DFT results

With HSE06@PBE, we obtain for cubic ordered In₀.₇₅Ga₀.₂₅P [P4̄3m] (+1.2% equibiaxial strain in (111)) a computed band gap of 1.1 eV. In experiments on In0.75Ga0.25P (P63mc), the band gap is 1.6 eV (nanostructure, 10 K, photoluminescence assigned to band-to-band emission).
With PBE, we obtain for rhombohedral ordered TlCl₀.₅Br₀.₅ [R3̄m] a computed band gap of 2.1 eV.
Calculations on monoclinic CaZrPd₄P₄ [C2/m] (-0.5% equibiaxial strain in (100)) with PBE yield a computed band gap of 0.0 eV.
With PBE0@PBE, we obtain for monoclinic ordered MoSe₀.₂₅Te₁.₇₅ [Pm] a computed band gap of 1.7 eV.
With HSE06@PBE, we obtain for tetragonal WO₃ [P4̄2₁m] a computed band gap of 2.8 eV. In the lab, WO3 (phase not stated) shows a band gap of 2.7 eV (indirect, approximate).
With PBEsol, we obtain for tetragonal ordered Cs₀.₅K₀.₅GeCl₃ [P4/mmm] a computed band gap of 0.5 eV.
Calculations on AgBiF4 [Cmmm] with HSE06@PBE yield a computed band gap of 3.4 eV.
Calculations on B1 BaS (uniaxial [001] strain of +1%) with PBEsol yield a computed band gap of 2.0 eV. When unstrained BaS (Fm-3m) is measured, the band gap is 4.0 eV.
With PBEsol, we obtain for rhombohedral Ca₂NBr [R3̄m] a computed band gap of 2.3 eV.
Calculations on cubic CaMn₂Se₄ [Fd3̄m] with r2SCAN yield a computed band gap of 0.0 eV.
With GW (G₀W₀@PBE), we obtain for W2SeTe3 [P3m1] (+2.4% uniaxial strain along [11-20], other dimensions held) a computed band gap of 0.9 eV.
With HSE03, we obtain for RbV2O5 [Pmmn] a computed band gap of 1.0 eV.
With PBEsol, we obtain for trigonal ordered GaP₀.₅As₀.₅ [P3m1] a computed band gap of 0.8 eV. As measured, GaP0.5As0.5 (alloy, F-43m) has a band gap of 2.0 eV (300 K).
With PBEsol, we obtain for PdIr3Ge2Si2 [Pm] a computed band gap of 0.0 eV.
With HSE06@PBE, we obtain for orthorhombic CdHgZnSe₃ [Imm2] a computed band gap of 1.0 eV.
With PBEsol, we obtain for monoclinic YSc₂Al₃N₆ [C2/m] a computed band gap of 0.9 eV.